crystal; space group; experiment; theory; volume [Å³ per atom]
CsFeF3; P-1; CsFeF3 (P63/mmc): volume 16.31 Å³/atom (diffraction); r2SCAN+U; 16.8
Gd2Co3Ru3B4; P6/mmm; -; r²SCAN; 12.0
PdICl; P-1; -; r2SCAN+rVV10; 28.6
Cs2HgCl4; I4/mmm; Cs2HgCl4 (Pnma): volume 35.38 Å³/atom (diffraction); HSE06; 36.0